| Crystal | Space group | System | Functional | Remark | Result | measured |
|---|---|---|---|---|---|---|
| ScLuO₃ | P3m1, No. 156 | pressure: 10 GPa | SevenNet-0 (machine-learned potential) | - | lowest zone-center optical phonon frequency (negative if imaginary) 144.3 cm^-1 | - |
| cubic perovskite LaMnO₃ | - | - | MACE-MPA-0 (machine-learned potential) | - | atomic volume 12.3 Å3/atom | LaMnO3 (Pnma): volume 12.12 Å³/atom (diffraction) |
| Ge2N2O | Cmc21 | -1.5% uniaxial strain along [001] | GLLB-SC | - | hole conductivity effective mass (directional harmonic mean) 1.730 m_e | - |
| ZrTa4W3C8 | R3m | - | PET-MAD-S 1.6 (machine-learned potential) | without LO-TO splitting | highest phonon wavenumber at q = 0 (without LO–TO splitting) 671 cm^-1 | - |
| WMoSe₄ | - | isolated sheet, in-plane strain: +2%, biaxial | SCAN | - | E_vac − E_CBM 4.18 eV | - |
| HfPtS₄ | P2/m, No. 10 | - | LDA (VWN) | - | calculated E_gap 0.55 eV | - |
| BaFe₂TiO₆ | R3, No. 146 | - | TPSS | doubtful: it includes the strain energy of another functional's geometry | E_f -2.09 eV atom⁻¹ | - |
| AgCu3As4S4 | Pm | -2% biaxial strain in the (001) plane | revPBE+D3(BJ) | - | electronic DOS in a window of about ±0.4 eV centered on the Fermi energy 0.095 states/eV per atom | - |
| PbHgSSe | R3m | - | PET-OMat-S (machine-learned potential) | - | lowest zone-center optical phonon frequency (negative if imaginary) 14.01 cm^-1 | - |
| BiSbSeTe2 | - | sheet, +1.5% biaxial strain in its plane | r2SCAN+D3(BJ) | - | hole conductivity effective mass (directional harmonic mean) 0.550 m_e; energy difference ΔE with respect to the unstrained lattice 3.492 meV per atom; avg. in-plane σ2D (tension > 0) 1.224 N/m | - |
| Ga₃As₂Sb | Imm2, No. 44 | (100) in-plane biaxial strain of -2% | PBEsol | - | longest Sb–X distance (X = first-shell neighbor) 2.604 angstrom; strain component in the direction normal to (100) 1.312 % | - |
| In₃Al₂P₅ | I4̄m2, No. 119 | (001) in-plane biaxial strain of -2% | PBEsol | - | calculated smallest valence-to-conduction band gap at the same k-point 1.227 eV | In3Al2P5 (alloy, P63mc): band gap 2.23 eV (nanostructure, 300 K, photoluminescence) |
| β-Mo₂N | - | (001) in-plane biaxial strain of -1.5% | PET-OMAD-S (machine-learned potential) | - | energy difference ΔE with respect to the unstrained lattice 9.326 meV per atom; mean in-plane stress (negative in compression) -9.034 GPa | - |
| Cs2ReCl6 | Fm-3m | - | HSE06 | - | calculated E_gap 3.04 eV | - |
| zinc-blende HgTe | - | - | PBEsol | - | a-axis lattice constant 6.518 angstrom; density ρ 7.872 g/cm³; ⟨dNN⟩ 2.822 angstrom; shortest Hg–X distance (X in the first shell) 2.822 angstrom; longest Hg–X distance (X = first-shell neighbor) 2.822 angstrom | a = 6.453 Å (zincblende, 300 K), density 8.2 g/cm³ (300 K) |
| Mg₂GeSiN₄ | Pc, No. 7 | +1.2% [100] uniaxial strain | PET-OMAD-S (machine-learned potential) | - | energy difference ΔE with respect to the unstrained lattice 1.233 meV per atom; stress along the uniaxial loading direction (positive for tension) 2.964 GPa | - |
| Mn₃Ni₂AgP₃ | Amm2, No. 38 | - | MACE-MPA-0 (machine-learned potential) | - | E_f -0.29 eV atom⁻¹ | - |
| In₃GaTeSe₃ | P3m1, No. 156 | +1% [0001] uniaxial strain | PBE+D3(BJ) | - | atomic volume 29.9 Å3/atom | - |
| Zr₅C₂N₃ | C2/m, No. 12 | +1.5% strain along [100], no Poisson relaxation | r2SCAN | - | ⟨dNN⟩ 2.305 angstrom; shortest Zr–X distance (X in the first shell) 2.291 angstrom; longest Zr–X distance (X = first-shell neighbor) 2.373 angstrom | - |
| Pb₄SSe₃ | Imm2, No. 44 | - | LDA | - | electron band mass 0.22 m_e | - |
| cubic HfO2 | Fm-3m | - | MS2 | - | E_f -3.65 eV atom⁻¹ | HfO2 (phase not stated): formation enthalpy -273.6 kcal/mol (298.15 K, combustion calorimetry) |
| Nb5MoC3N3 | P3m1 | - | PBEsol | - | electronic DOS in a window of about ±0.4 eV centered on the Fermi energy 0.429 states/eV per atom | - |
| Li2V3GaO8 | P2/c | - | PBE+U | - | a-axis lattice constant 5.951 angstrom; cell length b 5.971 angstrom; cell length c 10.28 angstrom; cell angle beta (conventional cell) 125.0 deg | - |
| LaScAl2O6 | P4/mmm | - | SevenNet-0 (machine-learned potential) | - | GH 94.36 GPa; Hill-averaged Young's modulus 245.8 GPa; elastic stiffness coefficient c11 335.7 GPa; elastic stiffness coefficient c12 157.1 GPa; elastic stiffness coefficient c13 131.6 GPa; elastic stiffness coefficient c33 352.2 GPa | - |
| h-BN | P63/mmc | - | HSE03 | - | calculated E_gap 4.57 eV | band gap 6.4 eV (hexagonal, approximate) |
| Ta₃NbC₄ | Cmmm, No. 65 | - | LAK | - | E_f -0.67 eV atom⁻¹ | - |
| Y₄OsCo₆Sn₆ | Im3̄m, No. 229 | - | PBE | - | magnetization M 0.00 Bohr magnetons per atom | - |
| CdGe₄Se₂Te₃ | I4mm, No. 107 | - | LDA | - | E_f -0.14 eV atom⁻¹ | - |
| TaNbCN | P4/mmm, No. 123 | biaxially strained by +2.4% in the (100) plane, cell otherwise fixed | PBEsol | - | electronic DOS in a window of about ±0.2 eV centered on the Fermi energy 0.410 states/eV per atom; mean Fermi velocity ⟨vF⟩ 8.222 10⁵ m/s; energy difference ΔE with respect to the unstrained lattice 28.11 meV per atom; mean in-plane stress (negative in compression) 17.02 GPa | - |
| In₄Te₂SeS | P3m1, No. 156 | -1% [112̄0] uniaxial strain | PBE+D3(BJ) | - | atomic volume 31.0 Å3/atom | - |
| Pt2LiIn | P4/mmm | - | PBEsol | - | Debye temperature from elastic wave velocities 287.7 K | - |
| Mn3InN | Pm-3m | - | PBEsol | doubtful | density of states at the Fermi level 0.858 states/eV per atom | - |